Simulation summary

r2SCAN predicts that C₃N₄Ti₇ [R3m, #160] (biaxially strained by +0.75% in the (112̄0) plane) has a computed VBM–CBM gap of 0.0 eV.

LDA predicts that Co₅Rh [Pmm2, #25] (lattice parameters set to Ru₅Rh values) has a computed VBM–CBM gap of 0.0 eV.

PBE gives Cd₃Se₄Zn [P3m1, #156] a computed VBM–CBM gap of 0.6 eV.

PBEsol predicts that Hf3ZrSe8 [Pmm2] (remark: doubtful: the gap is so narrow that the bands may be crossed or inverted) has a computed VBM–CBM gap of 0.1 eV.

PBE0@PBE predicts that CdSe₂Zn [P3m1, #156] has a computed VBM–CBM gap of 2.3 eV. When CdSe2Zn (alloy, F-43m) is measured, the band gap is 2.1 eV (experimental value quoted from Adachi's 2009 compilation).

HSE06@PBE gives O₂Si [C2, #5] (biaxially strained by -1% in the (001) plane) a computed VBM–CBM gap of 7.5 eV. Experimentally, unstrained O2Si (amorphous, fused silica) has a band gap of 8.9 eV.

PBE predicts that Al5P4Sb [I-4] has a computed VBM–CBM gap of 1.4 eV.

PBE gives AuIn [P3m1, #156] a computed VBM–CBM gap of 0.0 eV. In the lab, AuIn (phase not stated) shows a band gap of 0 eV (a metal, no gap).

PBE0 predicts that La₂Na₂O₁₀Si₃ [I4/mmm, #139] has a computed VBM–CBM gap of 5.2 eV.

RPBE gives Hf₃O₈Ti [Cmmm, #65] a computed VBM–CBM gap of 1.6 eV.

rSCAN predicts that HfTi3Si4 [Pm] (+2% biaxial strain in the (001) plane) has a computed VBM–CBM gap of 0.0 eV.

PBEsol gives C₂Ta₃ [P6₃/mmc, #194] a computed VBM–CBM gap of 0.0 eV.